According to r2SCAN, Hf3Te4 in C2/m has a crystallographic density Dx of 9.28 g/cc, an energy relative to competing phases of 36 meV per atom, an energy of cohesion of 4.88 eV per atom and a total density of states (TDOS) at EF of 0.41 per eV per atom.

According to r²SCAN, against HSE06's band edges, Al(i) in CuGaOS in P2_1/c has a depth of the deepest CTL from the closest band edge of 0.34 eV.

According to r2SCAN, cubic dititanium carbide has a magnetic moment per atom of 0.00 μB/atom.

At the r2SCAN level, the La5Al2 (1 1 0) surface in C2/c shows an E_surf of 0.86 J m⁻².

According to r2SCAN, Ba2PdO3 in Immm has a crystallographic density Dx of 6.78 g/cc, an energy relative to competing phases of -59 meV per atom and an energy of cohesion of 4.98 eV per atom.

According to HSE06, La7InNb24O72 in Cm has a computed electronic band gap Eg with SOC included of 3.41 eV.

According to r2SCAN, MgAg2Cd in Fm-3m has a volume of 18.3 Å³ per atom. Experiment gives MgAg2Cd (Fm-3m) a volume of 18.29 Å³/atom (diffraction).

At the r²SCANh level, TiGeO4 in Cmmm shows a volume of 9.8 Å³ per atom.

At the r2SCAN level, Ti2W in P-3m1 shows a crystallographic density Dx of 9.47 g/cc, an energy relative to competing phases of 46 meV per atom, an energy of cohesion of 5.77 eV per atom and a total density of states (TDOS) at EF of 1.02 per eV per atom.

At the LDA level, epsilon-cobalt monosilicide shows a ΔEf of -0.77 eV per atom. Experimentally, CoSi (P213) has a formation enthalpy of -100.5 kJ/mol (cubic).

At the HSE06 level, Li2Pb5Cl12 in C2/m shows a computed E_gap of 3.86 eV.

At the HSE06 level, Be31PdO32 in P1 shows a computed E_gap of 2.88 eV.

At the r2SCAN level, vysotskite (palladium sulfide) (remark: −0.64 eV and −0.32 eV on other faces) shows a DFT-r2SCAN adsorption energy of atomic hydrogen of -0.25 eV.

According to r²SCAN+rVV10, MgRu15C64O64 in C2/m has a magnetic moment per atom of 0.00 μB/atom.

According to r2SCAN, Nb7Si8O28(AsO4) in Fmm2 (remark: the magnetic order is undecided) has a maximum local magnetic moment of 0.54 Bohr magnetons, a magnetic polarization J of 0.05 T and an energy by which FM order is favored over the best competing order of -3 meV per magnetic atom.

At the r²SCAN+rVV10 level, Mg3ZnTe4 in Pmn2_1 shows a crystallographic density Dx of 4.20 g/cc, an energy relative to competing phases of 12 meV per atom and an energy of cohesion of 3.04 eV per atom.

According to r2SCAN, BaNi2Cd in Pmma has a bulk elastic modulus of 45 GPa.

At the r2SCAN level, Tm2TiO5 in Cmcm shows a volume of 13.9 Å³ per atom.

According to derived from a search for surface states (r²SCAN), Hg2CdZnS4 in I-42m has a semi-local surface gap normalised to the bulk value, Eg,surf/Eg,bulk of 100 %.

According to a search for surface states (r²SCAN), indium metaphosphate in P-1 (face: (1 0 0)) has a computed portion of the bandgap spanned by surface states of 2.72 eV, a computed extension of filled surface states into the gap from the valence band edge of 2.47 eV and a computed band gap narrowing due to unoccupied surface states of 0.25 eV.

According to r2SCAN, HfRh3B in Pm-3m has an E_surf for the lowest-energy termination of the most easily formed face of 1.80 J m⁻² and a work function of the most stable termination of the lowest-energy surface of 5.46 eV.

At the an estimate of Ce³⁺'s light (r²SCAN+U ΔSCF and a learned potential's force constants) level, Ca2SF2 in P-3m1 shows an estimated Stokes shift for trivalent cerium of 0.21 eV and an estimated bandwidth of each component of the Ce³⁺ emission doublet at room temperature of 182 meV.

At the r2SCAN level, the Y3Pd (0 1 0) surface in Pnma shows an E_vac − EF of 2.89 eV.

According to HSE06, LiSiBO4 in I-4 has a HSE06 bulk modulus of 102 GPa, a HSE06 shear modulus G of 78 GPa and an elastic modulus E at the HSE06 level of 186 GPa.